{"formula": "Ba1 I1 P1", "sg": "#9", "case": "(010)-oriented surface, 5.1-Å-thick slab", "xc": "r²SCAN", "remark": "doubtful: the cells may differ in a second way, such as a distortion that only some of them made, so their differences needn't come from the stated change", "ionization energy [eV]": 4.00}
{"formula": "α-Ga2O3", "sg": "R-3c", "case": "(0001) surface, 4.5 Å film", "xc": "LDA", "ionization energy [eV]": 6.57}
{"formula": "O5 Ta1 V1", "sg": "#11", "case": "(010)-oriented surface, 3.7-Å-thick slab", "xc": "LDA+U", "ionization energy [eV]": 6.94}
{"formula": "HfTiO₄ (hafnium titanate)", "sg": "#12", "case": "(100)-oriented surface, 12.2-Å-thick slab", "xc": "r2SCAN+D3(BJ)-ATM", "ionization energy [eV]": 5.96}
{"formula": "ST12 germanium", "case": "(001)-oriented surface, film thickness: 5.3 Å, termination: H", "xc": "HSE06@PBE", "ionization energy [eV]": 5.60}
{"formula": "γ-lithium aluminate", "case": "(001)-oriented surface, 4.7-Å-thick slab", "xc": "revTPSS", "ionization energy [eV]": 6.06}
{"formula": "Bi2 S1 Se1 Te1", "sg": "#160", "case": "2D sheet, 1 layer thick", "xc": "optB88-vdW", "remark": "doubtful", "ionization energy [eV]": 5.60}
{"formula": "Bi1 Ge1 Sb1 Te4", "sg": "#160", "case": "2D sheet, 2 ML", "xc": "MS2", "remark": "doubtful", "ionization energy [eV]": 4.79}
{"formula": "Bi2 Br1 Cl5", "case": "2D sheet", "xc": "PBE+D3(BJ)", "remark": "doubtful", "ionization energy [eV]": 7.53}
{"formula": "Mg2 O3 Zn1", "sg": "#164", "case": "(11-20)-oriented surface, 7.5-Å-thick slab", "xc": "r²SCAN", "ionization energy [eV]": 4.79}
{"formula": "H4 Mg1 O4 Zn1", "sg": "#10", "case": "2D sheet, 2 ML", "xc": "PBE+D3", "ionization energy [eV]": 3.87}
{"formula": "chalcopyrite zinc germanium arsenide", "case": "(110)-oriented surface, 7.9-Å-thick slab", "xc": "LDA", "ionization energy [eV]": 5.09}
{"formula": "rutile titanium dioxide", "sg": "#136", "case": "(100)-oriented surface, 9.2-Å-thick slab", "xc": "LDA", "ionization energy [eV]": 7.84, "measured": "TiO2 (P42/mnm): ionisation energy 8 eV ((110) face)"}
{"formula": "α-tin selenide", "sg": "#62", "case": "2D sheet, 1 layer thick", "xc": "LDA", "ionization energy [eV]": 4.58, "measured": "SnSe (orthorhombic (GeS-type, Pnma)): ionisation energy 4.92 eV ((100) face, XPS secondary cut-off)"}
{"formula": "Al1 Ga2 In2 P5", "sg": "#160", "case": "(11-20)-oriented surface, 4.0-Å-thick slab", "xc": "r²SCAN", "ionization energy [eV]": 5.84}
{"formula": "Al1 B1 N2", "sg": "#156", "case": "(11-20)-oriented surface, 5.7-Å-thick slab", "xc": "PBE0@PBE", "ionization energy [eV]": 6.32}